Simulation summary

Crystal, Symmetry, Functional, Remark, Result, experiment
monoclinic AlBr3, P2_1/c, r²SCAN+rVV10, -, cell parameter a 7.436 angstrom; unit-cell parameter b 6.894 angstrom; c 10.069 angstrom; β 96.84 degrees, -
orthorhombic CsGdHgSe3, Cmcm, GGA-PBE, -, cell parameter a 4.343 angstrom; unit-cell parameter b 16.359 angstrom; c 11.242 angstrom, "a = 4.276, b = 15.877, c = 11.114 Å (153 K, diffraction, on the paper's own axes)"
orthorhombic SrSn2Se4, Fdd2, r²SCAN, it relaxed far from the starting structure, cell parameter a 21.376 angstrom; unit-cell parameter b 21.298 angstrom; c 15.350 angstrom, "a = 21.892, b = 21.893, c = 13.547 Å (293 K, diffraction, on the paper's own axes)"
AlB2-type LuB2, P6/mmm, optB88-vdW, -, cell parameter a 3.232 angstrom; c 3.708 angstrom, "a = 3.246, c = 3.704 Å (hexagonal)"
C15 ScIr2, Fd-3m, GGA-PBE, -, cell parameter a 7.402 angstrom, a = 7.348 Å (C15)
orthorhombic WTe2, -, DFT-LDA, -, cell parameter a 3.446 angstrom; unit-cell parameter b 6.216 angstrom; c 13.812 angstrom, "a = 6.282, b = 3.496 Å (orthorhombic Td, (literature setting, quoted experimental lattice constant, on the paper's own axes)"
hexagonal RbSc(SeO3)2, P6_3mc, vdW-DF2, -, cell parameter a 5.760 angstrom; c 12.260 angstrom, "a = 5.593, c = 12.233 Å (298 K, diffraction)"
chalcopyrite CuInSe2, I-42d, HSE06+D3, -, cell parameter a 5.735 angstrom; c 11.556 angstrom, "a = 5.785, c = 11.56 Å (chalcopyrite, 298 K)"